Simulation summary

| compound | symmetry | case | experiment | method | volume [Å3/atom] |
|---|---|---|---|---|---|
| pyrite-type PtN₂ | - | -1.5% biaxial strain in the (111) plane | - | r²SCAN | 9.2 |
| C4H3BrN2 | P21/c | at 2 GPa | C4H3BrN2 (P21/c) at ambient pressure: volume 12.61 Å³/atom (193 K, diffraction) | rVV10 | 10.9 |
| tetragonal Mg₂SnZn₂Te₅ | I4̄m2, tetragonal | - | - | HSE06 | 33.9 |
| Ta5Pb | Cmmm | - | - | PET-MAD-S 1.6 (machine-learned potential) | 18.8 |
| monoclinic IrHgO₄ | P2/m, monoclinic | - | - | GGA-PBEsol | 14.2 |
| α-Sr2CrO4 | I4/mmm | spins parallel | Sr2CrO4 (Pna21): volume 14.80 Å³/atom (diffraction) | r²SCAN | 12.9 |
| tetragonal ordered Zn₀.₅Cd₀.₅TlF₃ | P4/mmm, tetragonal | at 3 GPa | - | LDA | 14.2 |
| Mg3Y2Co2 | C2/m | - | - | vdW-DF2 | 21.3 |
| orthorhombic TlPbBr₃ | Pnma, orthorhombic | - | - | PET-MAD-S 1.6 (machine-learned potential) | 33.9 |
| orthorhombic TeO₂Cl₂ | Fdd2, orthorhombic | - | - | rev-vdW-DF2 | 24.3 |
| tetragonal VNbO₄ | P4̄m2, tetragonal | - | - | TPSS | 10.2 |
| tetragonal PbCuSeF | P4/nmm, tetragonal | - | - | PET-MAD-S 1.6 (machine-learned potential) | 18.5 |
| orthorhombic Ga₆AsP₅ | C222, orthorhombic | +0.8% uniaxial strain along [010] | - | GGA-PBEsol | 20.5 |
| Zr3Nb2C4 | C2/m | - | - | r²SCAN | 13.7 |
| ZrAlGe | Cmcm | - | - | rMS-RPBEl | 18.3 |
| Mg2AuZn3 | R-3m | - | - | PET-OMat-S (machine-learned potential) | 17.2 |